{"compound": "NdSF", "space_group": "P4/nmm", "method": "revM06", "max. atomic spin moment m_s [Bohr magnetons]": 3.188}
{"compound": "Ba2ZnO3", "space_group": "Immm", "system": "+1% uniaxial strain along [100]", "method": "r2SCAN", "V/N [Å3/atom]": 17.7, "lab value": "unstrained Ba2ZnO3 (C2/c): volume = 17.36 Å³/atom (diffraction)"}
{"compound": "Mg2Zr2NiPdIn2", "space_group": "P-4m2", "method": "PBEsol", "589 nm reflectivity [%]": 47.99, "index of refraction n for 589 nm light": 3.218, "extinction coefficient at 589 nm": 2.638, "index of refraction n for 193 nm light": 1.257, "extinction coefficient at 193 nm": 2.367}
{"compound": "Sn₇Ge₅Si₂", "space_group": "Cm", "method": "r2SCAN", "mean density of states in a window of roughly ±0.4 eV centred on E_F [states/eV per atom]": 0.050}
{"compound": "cubic zinc(II) selenide", "system": "under +2.4% shear between [110] and [001]", "method": "HSE06", "mean nearest-neighbour (NN) spacing [Å]": 2.459, "shortest Zn–neighbor distance in the first coordination shell [Å]": 2.459, "longest Zn bond length in the first coordination shell [Å]": 2.477}
{"compound": "Al₂Fe₉Ge", "space_group": "P3̄m1", "method": "r2SCAN", "magnetization M [μB/atom]": 1.82}
{"compound": "W₂Nb₃", "space_group": "I4/mmm", "method": "HSE06", "mean density of states in a window of roughly ±0.2 eV centred on E_F [states/eV per atom]": 0.739}
{"compound": "Ca2AuO2Cl", "space_group": "R-3m", "system": "+2% biaxial strain in the (0001) plane", "method": "HSE06", "computed direct band gap [eV]": 4.116, "strain energy E_s [meV atom⁻¹]": 5.925, "average in-plane stress (σ_xx + σ_yy)/2 (tensile > 0) [GPa]": 2.430}
{"compound": "Pb₃BaO₄", "space_group": "P6̄2c", "method": "PBEsol", "incompressibility [GPa]": 33}
{"compound": "InTi₄C₂O", "space_group": "P6̄m2", "method": "HSE06", "computed band gap E_g [eV]": 0.00}
{"compound": "AgGdO₂", "space_group": "R3̄m", "method": "HSE06", "formation enthalpy [eV/atom]": -2.31}
{"compound": "GaAlZn₂Au₄La₂", "space_group": "C222", "system": "under +3.6% shear between [100] and [010]", "method": "PBEsol", "remark": "doubtful: the k-mesh, or the interpolation on it, may be too coarse", "mean density of states in a window of roughly ±0.2 eV centred on E_F [states/eV per atom]": 0.635}
{"compound": "Bi₂SrO₄", "space_group": "R3̄m", "method": "PBEsol", "computed band gap E_g [eV]": 2.34}
{"compound": "Al₂Pd₅Y", "space_group": "I4/mmm", "system": "P = 20 GPa", "method": "PBEsol", "mean density of states in a window of roughly ±0.2 eV centred on E_F [states/eV per atom]": 0.231}
{"compound": "SiGeO₄", "space_group": "P2₁", "method": "HSE06", "computed direct band gap [eV]": 5.885}
{"compound": "CoPb2", "space_group": "C2/m", "method": "r2SCAN", "magnetization M [μB/atom]": 0.46}
{"compound": "Ba2TiOS3", "space_group": "Immm", "system": "on the lattice of Ba2HfOS3", "method": "PBEsol", "Debye temperature from elastic constants [K]": 308.2}
{"compound": "Al₃Fe₄Mn", "space_group": "P4/mmm", "method": "LDA", "remark": "doubtful", "magnetization M [μB/atom]": 0.09}
{"compound": "NbSTe", "space_group": "F4̄3m", "system": "fixed PtSTe cell", "method": "AM05", "mean density of states in a window of roughly ±0.4 eV centred on E_F [states/eV per atom]": 0.672}
{"compound": "BiMnKCl₆", "space_group": "P312", "system": "alternating spin-up and spin-down (101̄0) planes", "method": "PBEsol", "magnetization M [μB/atom]": 0.00}
{"compound": "In₃ZnAu₂", "space_group": "Pn3̄m", "method": "PBEsol", "V/N [Å3/atom]": 21.9}
{"compound": "Ta₂Mg₂O₇", "space_group": "C2/m", "method": "WC", "remark": "doubtful: it includes the strain energy of another functional's geometry", "formation enthalpy [eV/atom]": -2.88}
{"compound": "InTlAg₂Sr₁₂", "space_group": "Cmmm", "method": "mBEEF", "mean density of states in a window of roughly ±0.4 eV centred on E_F [states/eV per atom]": 0.875}
{"compound": "CuIn₄O₇", "space_group": "C2/m", "system": "fixed Y₄CuO₇ cell", "method": "HSE06", "computed band gap E_g [eV]": 0.00}